Simulation summary

Within GGA-PBE, AgCuAu2Sn2 (Cmcm) is found to have an atomic volume of 20 Å3/atom.
Within SevenNet-0 (machine-learned potential), ZnB4Ge (Pmmm) (remark: doubtful: it relaxed to a cell whose proportions differ from the given one's by over 8%) is found to have a frequency of the lowest Γ-point optical mode (negative values denote imaginary frequencies) of -177.5 cm⁻¹.
Within RPBE, cubic indium germanate (4.5 GPa) is found to have a calculated band gap of 1.2 eV. Measurements on In2Ge2O7 (C2/m) at ambient pressure find a band gap of 4.43 eV.
ZrCu2Hg (Fm-3m) was studied in DFT-LDA, where its density of states within about 0.2 eV of the Fermi energy equals 0.344 states/eV per atom and its average vF equals 5.668 10⁵ m/s.
TiAs (titanium arsenide) (Fm-3m) was studied in GGA-PBEsol, where its incompressibility equals 129 GPa.
Within GGA-PBEsol, a 2D form of W2MoS5Se (remark: doubtful) is found to have an electron affinity of 4.2 eV.
Within DFT-LDA, Mg2ZrO4 (Fd-3m) is found to have a ΔHf of -3.3 eV per atom.
Within r2SCAN meta-GGA, Na3VO4 (sodium orthovanadate) (I-42m) is found to have a frequency of the lowest Γ-point optical mode (negative values denote imaginary frequencies) of 136.4 cm⁻¹.
Within r2SCAN meta-GGA, AuAg9In2 (Cmmm) (uniaxial strain ∥ [100]: -1.6%) is found to have a density of states within about 0.4 eV of the Fermi energy of 0.273 states/eV per atom and a uniaxial stress (+ tensile, − compressive) of -2.148 GPa.
Within DFT-LDA, RuNiGe2 (P2_1) (remark: doubtful: it includes the strain energy of another functional's geometry) is found to have a ΔHf of -0.3 eV per atom.
Within DFT-LDA, TlNaI2 (P4/mmm) is found to have a ΔHf of -1.2 eV per atom.
CaMgZnN2 (P2/c) was studied in GGA-PBEsol, where its calculated Eg^dir equals 1.238 eV. When CaMgZnN2 (alloy, P-3m1) is measured, the band gap is 2.45 eV (300 K, band-to-band photoluminescence peak).
TaTiV2O8 (Cm) was studied in MACE-MPA-0 (machine-learned potential), where its GH equals 52.62 GPa and its Young's modulus E in the Hill approximation equals 141.3 GPa.
ordered Mg0.5Zn0.5O (Pmm2) was studied in PET-MAD-S 1.6 (machine-learned potential), where its atomic volume equals 12 Å3/atom.
Within GGA-PBE, LaScO3 (C2/m) (at 6 GPa) (remark: doubtful) is found to have a me* of 1.50 m_e.
Within HSE06 hybrid DFT, VCl2 (vanadium(II) chloride) (C2/m) (strained +4.5% in shear between [010] and [001]) is found to have a largest atomic spin magnetic moment of 2.619 μB.
Within HSE06@PBE, AlBN2 (P-4m2) is found to have a calculated band gap of 4.5 eV.
Within PET-OMat-S (machine-learned potential), Hf3V5N8 (Pmm2) is found to have a ΔHf of -1.3 eV per atom.
Within revTPSS, Pb2HfSnO6 (P4/mmm) (10 GPa) is found to have a hole effective mass mh* harmonically averaged over directions of 0.459 m_e.
Within GGA-PBE, ZrSnHf2Si4O16 (Immm) (-3.6% biaxial strain in the (001) plane, other dimensions held) is found to have a me* of 0.73 m_e.
Within HSE03, Ga2Al3Sb4As (Imm2) is found to have a calculated Eg^dir of 1.061 eV.
Within GGA-PBEsol, WZ indium phosphide (remark: doubtful) is found to have an εs of 14. Experimentally, InP (F-43m) has a static permittivity of 12.5 (300 K, semi-insulating, microwave transmission interference).
PbSnAs2 (P-6m2) (cell parameters taken from PbSnSb2) was studied in DFT-LDA, where its average vF equals 5.583 10⁵ m/s.
In4Al2P3Sb3 (Cm) (uniaxial strain ∥ [100]: +1.2%) was studied in r2SCAN meta-GGA, where its lattice parameter a equals 16.04 Å, its cell length b equals 4.271 Å, its c-axis length equals 10.29 Å, its ρ equals 4.759 g cm⁻³, its nearest-neighbor distance averaged over all atoms equals 2.575 Å and its shortest P–X distance (X in the first shell) equals 2.478 Å.